| compound | symmetry | case | theory | remark | ω_max(Γ) [cm^-1] | measured |
|---|---|---|---|---|---|---|
| tetragonal GaPSe4 | P-42c | external pressure of 0.5 GPa | PET-OMat-S+D3(BJ) (machine-learned potential) | without LO-TO splitting | 424 | - |
| tetragonal diplatinum silicide | - | +2% strain along the [001] axis, no transverse cell relaxation | MACE-MPA-0 (machine-learned potential) | without LO-TO splitting | 295 | - |
| 2H delafossite YCuO2 | - | +1.6% strain along the [0001] axis, no transverse cell relaxation | PBEsol | without LO-TO splitting | 701 | - |
| rhombohedral K3Au3P2 | R-3m | - | r2SCAN | without LO-TO splitting | 341 | - |
| B6P2AsSb3 | P3m1 | -1.6% biaxial strain in the (10-10) plane | PET-MAD-S 1.6 (machine-learned potential) | without LO-TO splitting | 799 | - |
| tetragonal Ag3CuCl4 | I-42m | +1.2% biaxial strain parallel to (100) | GFN1-xTB (tight binding) | without LO-TO splitting | 246 | - |
| cubic MgYCu2 | Fm-3m | - | PET-MAD-S 1.6 (machine-learned potential) | without LO-TO splitting | 225 | - |
| orthorhombic RuOI2 | Immm | - | r2SCAN+D3(BJ) | without LO-TO splitting | 718 | - |
| tetragonal Ga2AlP3 | I-4m2 | external pressure of 4.5 GPa | PBEsol | without LO-TO splitting | 468 | - |
| NbSbP2O10 | P4mm | -1.6% biaxial strain in the (001) plane | PBEsol | without LO-TO splitting | 1192 | - |
| orthorhombic TiNb5 | Cmmm | external pressure of 5 GPa | SevenNet-l3i5 (machine-learned potential) | without LO-TO splitting | 205 | - |
| cubic WFeCoSi | F-43m | - | BEEF-vdW | without LO-TO splitting | 288 | - |
| trigonal Sn2TiS2Se4 | P-3m1 | +3% biaxial strain parallel to (0001) | rVV10 | without LO-TO splitting | 246 | - |
| tetragonal Au2AgGa | I4/mmm | using the Pt2AgGa cell parameters | PET-OMat-S (machine-learned potential) | without LO-TO splitting | 193 | - |
| rhombohedral In4NP3 | R3m | - | PET-OMAD-S (machine-learned potential) | without LO-TO splitting | 500 | - |
| BaMgZnGa2 | I-4m2 | +2% uniaxial strain along [110] | HSE06 | without LO-TO splitting | 225 | - |
| tetragonal CuGa3Sb2Se2 | P-4m2 | - | PBEsol | without LO-TO splitting | 238 | - |
| orthorhombic ZrSc2Pt3Pd3In3 | Imm2 | -2% biaxial strain parallel to (100) | PBEsol | without LO-TO splitting | 241 | - |
| rhombohedral FrKI2 | R-3m | -3% biaxial strain parallel to (0001) | PBEsol | without LO-TO splitting | 111 | - |
| monoclinic Al4S4TeSe | Cm | -1.5% biaxial strain parallel to (100) | rVV10 | without LO-TO splitting | 478 | - |
| trigonal K2PbSe2 | P-3m1 | - | PBEsol | without LO-TO splitting | 166 | - |
| HgTe | F-43m | -1% uniaxial strain along [111] | SG4 | without LO-TO splitting | 111 | HgTe (zinc blende, F-43m): highest zone-centre phonon = 116 cm⁻¹ (film, 1.5 K, resonant Raman scattering) |
| α-quartz SiO2 | P3221 | - | PET-OMAD-S (machine-learned potential) | without LO-TO splitting | 1124 | highest zone-centre phonon = 1157 cm⁻¹ (1.5 K, infrared reflectivity fit) |
| trigonal Y2S2Te | P-3m1 | - | r2SCAN | without LO-TO splitting | 288 | - |
| tetragonal Y4Pt3Pd | P4/mmm | - | PBEsol | without LO-TO splitting | 203 | - |
| GaSbTe3 | P21/m | - | PBEsol | without LO-TO splitting | 188 | - |
| tetragonal BaScGeF | P4/nmm | (110) in-plane biaxial strain of +2%, no out-of-plane cell relaxation | PBEsol | without LO-TO splitting | 248 | - |
| tetragonal MgAg2SiSe4 | I-4 | - | PET-OMat-S (machine-learned potential) | without LO-TO splitting | 380 | - |
| orthorhombic BaCu2P4 | Fddd | - | r2SCAN | without LO-TO splitting | 453 | - |
| cubic Ba4Zr3PbO12 | Im-3m | - | SevenNet-l3i5 (machine-learned potential) | without LO-TO splitting | 735 | - |
| NaCl-type zinc telluride | - | - | r2SCAN | without LO-TO splitting | 55 | ZnTe (F-43m): highest zone-centre phonon = 176.8 cm⁻¹ (inelastic neutron scattering at room temperature) |
| monoclinic La2AgAuIn2Ga4 | C2 | +0.8% biaxial strain parallel to (001) | PBEsol | without LO-TO splitting | 228 | - |